First-principles data

* Ga5N2P2Sb (I-4m2): revTPSS (remark: doubtful) density of states within about 0.2 eV of the Fermi level 0.117 states/eV per atom
* C8H16N2O8S2 (P-1): HSE06+D3 computed band gap 4.78 eV
* In4GaN4As (I-4m2): SCAN computed band gap 0.00 eV
* andalusite (Al2SiO5): r2SCAN (remark: doubtful: the differences between the cells may be largely numerical noise or rounding) mean electron effective mass 0.46 m_e
* CsAgCdS2 (I-4m2): HSE06 onset of strong absorption (10 per μm) 3.478 eV, reflectance at 589 nm 16.88 %, refractive index at 589 nm 2.394, extinction coefficient at 589 nm 0.024, refractive index at 193 nm 2.292, extinction coefficient at 193 nm 1.082
* HfZr2VTe8 (P2/m): r2SCAN+rVV10 net magnetic moment 0.12 μB/atom
* L21 CrCo2Ge, (110)-plane biaxial strain: -4.5%, cell clamped out of plane: PBEsol (remark: doubtful) energy relative to the unstrained cell 91.03 meV/atom
* MnFe8Pt3 (P2/m): PBEsol (remark: not the ground state) elastic Debye temperature 293.5 K
* hexagonal Gd2O3 (P-3m1), +5.4% shear strain between [11-20] and [1-100]: HLE17 largest spin moment on one atom 6.646 μB
* VCoGe (P4/nmm): LDA (remark: doubtful: it includes the strain energy of another functional's geometry) energy relative to the F-43m order 365.4 meV/atom
* CS2 (P42/mnm): r2SCAN+D3(BJ) computed band gap 3.17 eV
* PdZn2Al (P63/mmc): PET-OMat-S (machine-learned potential) shear modulus (Hill average) 43.46 GPa, Young's modulus (Hill average) 114.5 GPa, elastic constant C11 189.7 GPa, elastic constant C12 86.44 GPa, elastic constant C13 54.82 GPa, elastic constant C33 173.1 GPa
* SrPbMgH6 (P3m1), lattice parameters set to BaSrMgH6 values: WC computed band gap 1.44 eV
* Mg2CdGeS4 (Cm): rev-vdW-DF2 computed band gap 0.00 eV
* SO2 (Aea2), at 2 GPa: PET-MAD-S 1.6+D3(BJ) (machine-learned potential) volume 15.5 Å³/atom; vs experiment: SO2 (Aea2) at ambient pressure: volume = 18.45 Å³/atom (143 K, diffraction)
* K5AgO2Se (P4/mmm), [001] axis strained by +2%, remaining dimensions unchanged: HSE06 computed band gap 2.72 eV
* SrH2F4 (Fddd): HSE06 computed band gap 9.66 eV
* PbNiC2O6 (R-3m): HSE06 net magnetic moment 0.20 μB/atom
* Hf2Rh6C (Fm-3m): PBEsol formation energy -0.76 eV/atom
* NbCo2Cu (I4/mmm): PBEsol computed band gap 0.00 eV
* LaHgPb (P63mc): HSE06 formation energy -0.58 eV/atom
* Fe4ZnGa3 (R-3m), -0.8% uniaxial strain along [1-100]: PBEsol net magnetic moment 0.51 μB/atom
* NbMoCo (Cm), under 7.5 GPa pressure: HSE06 density of states within about 0.4 eV of the Fermi level 0.616 states/eV per atom
* B6NP4As (P3m1): PBEsol volume 11.0 Å³/atom